DFT results

[DFT-PBEsol] cubic Li2S, at p = 10 GPa: calculated min. direct gap = 4.909 eV
[DFT (LDA)] γ-MgAgSb: V/N = 22.0 Å3/atom; vs experiment: MgAgSb (I-4c2): volume 22.27 Å³/atom (diffraction)
[DFT-PBEsol] HfNbC2 (No. 123), keeping the TaNbC2 lattice: N(E) within ~0.2 eV of E_F = 0.284 states/eV per atom, average Fermi velocity = 7.266 10⁵ m/s, ħω_p (directional average) = 6.315 eV, in-plane Drude plasma frequency = 6.113 eV, Drude plasma frequency for light polarized along c = 6.702 eV, direction-averaged ρλ = 9.594 10⁻¹⁶ Ω m²
[WC] breithauptite (NiSb) (No. 194) (remark: doubtful): average Fermi velocity = 6.102 10⁵ m/s
[DFT-PBEsol] LiAg2Al (Fm-3m): a-axis length = 6.237 angstrom, ρ_calc = 6.834 g cm⁻³, mean nearest-neighbour distance = 2.701 angstrom; vs experiment: a = 6.316 Å (diffraction)
[SevenNet-l3i5 (machine-learned potential)] CaGaC (No. 129) (remark: doubtful: the cell is unstable against strain in DFT): modulus of rigidity (Hill average) = 24.97 GPa, E_VRH = 65.73 GPa, elastic constant C11 = 79.28 GPa, elastic constant C12 = 57.96 GPa, elastic constant C13 = 32.68 GPa, elastic constant C33 = 133.7 GPa
[GLLB-SC] wurtzite ZnS, +1% biaxial strain parallel to (0001): calculated E_g = 3.82 eV; vs experiment: unstrained ZnS (2H, P63mc): band gap 3.91 eV (2 K, gap at Gamma)
[DFT (LDA)] Cu3Al2GaO6 (No. 12): E_form = -2.11 eV/atom
[GW (G0W0@LDA)] BaGaSiH (P3m1): calculated E_g = 0.77 eV
[GW (G0W0@PBE)] B3 BeSe, at p = 3 GPa: calculated E_g = 3.66 eV; vs experiment: BeSe (F-43m) at ambient pressure: band gap 4.2 eV
[DFT-r2SCAN] HfRuTi2N4 (P4mm): calculated E_g = 0.00 eV
[DFT-PBE] VZrCSi (P4/mmm), on the lattice of HfZrCSi: total magnetic moment per atom = 0.00 μB/atom
[DFT-PBEsol] zinc-blende SiGe (F-43m), -0.5% biaxial strain in the (001) plane: V/N = 21.1 Å3/atom
[DFT-PBEsol] TiTaNbAl5 (No. 123) (remark: without LO-TO splitting): top zone-centre optical mode = 333 1/cm
[r2SCAN+D3(BJ)] KH (No. 225): calculated min. direct gap = 3.898 eV
[PBE0] Ga2AsN (P-4m2) (remark: doubtful: the k-mesh, or the interpolation on it, may be too coarse): calculated min. direct gap = 0.536 eV
[DFT (LDA)] alpha′-Ag3In, at p = 5 GPa: V/N = 16.4 Å3/atom; vs experiment: Ag3In (Pm-3m) at ambient pressure: volume 17.79 Å³/atom (diffraction)
[DFT-r2SCAN] NaInF2 (No. 166): ρ_calc = 4.918 g cm⁻³, mean nearest-neighbour distance = 2.186 angstrom, a-axis length = 3.146 angstrom, c-axis length = 20.77 angstrom, In-site bond length averaged over the 2 nearest neighbours = 2.173 angstrom
[DFT-PBEsol] VNbCN (No. 25), keeping the TaNbCN lattice: N(E) within ~0.2 eV of E_F = 0.792 states/eV per atom, average Fermi velocity = 2.439 10⁵ m/s, ħω_p (directional average) = 3.876 eV, direction-averaged ρλ = 9.685 10⁻¹⁶ Ω m²
[DFT-PBEsol] antifluorite Rb2S: V/N = 37.2 Å3/atom; vs experiment: volume 37.31 Å³/atom (diffraction)
[PET-OMAD-S (machine-learned potential)] beta-MgPd3 (No. 221): longitudinal wave speed c_L in a polycrystal = 4.634 km/s, shear sound speed (polycrystalline) = 2.133 km/s, Debye temperature from elastic constants = 290.8 K
[PET-OMAD-S (machine-learned potential)] Ga (No. 64): incompressibility = 57 GPa; vs experiment: bulk modulus 56.9 GPa (pseudotetragonal, 273 K)
[PET-MAD-S 1.6 (machine-learned potential)] AlB2-type ScB2 (No. 191), at p = 6 GPa (remark: without LO-TO splitting): top zone-centre optical mode = 741 1/cm
[PBE+D3] ZnO (No. 216), -1.2% biaxial strain parallel to (001): calculated min. direct gap = 0.870 eV; vs experiment: unstrained ZnO (zinc blende, F-43m): band gap 3.27 eV
[DFT (LDA)] ordered ZnS0.5Te0.5 (No. 115), +2.4% biaxial strain parallel to (001): effective mass of electrons = 0.12 m_0
[GLLB-SC] ZnSiN2 (No. 156), -1% biaxial strain parallel to (10-10): hole eff. mass (directional harmonic avg.) = 0.967 m_0
[DFT-PBEsol] CrB-type NbB (No. 63), strained +1.12% in shear between [010] and [001]: resistivity ρ at 300 K = 9.0 μΩ cm; vs experiment: unstrained NbB (CrB type, Cmcm): resistivity 64.5 μΩ cm (298 K)
[DFT-r2SCAN] diamond (C), +1.6% biaxial strain parallel to (001): hole eff. mass (directional harmonic avg.) = 0.313 m_0, strain energy = 9.772 meV/atom, mean in-plane stress (negative in compression) = 18.18 GPa; vs experiment: unstrained C (diamond, Fd-3m): hole mass 0.75 m_e (298 K)
[PET-OMAD-S (machine-learned potential)] Mg3Lu2Sc (P-3m1): E_form = -0.01 eV/atom
[revPBE+D3(BJ)] BN (No. 194): V/N = 5.3 Å3/atom; vs experiment: BN (F-43m): volume 5.91 Å³/atom (diffraction)
[DFT-PBE] Au2AgSn (No. 187): V/N = 22.4 Å3/atom
[DFT (LDA)] zinc-blende CdSe (F-43m), at 2 GPa: V/N = 26.6 Å3/atom; vs experiment: CdSe (P63mc) at ambient pressure: volume 28.05 Å³/atom (diffraction)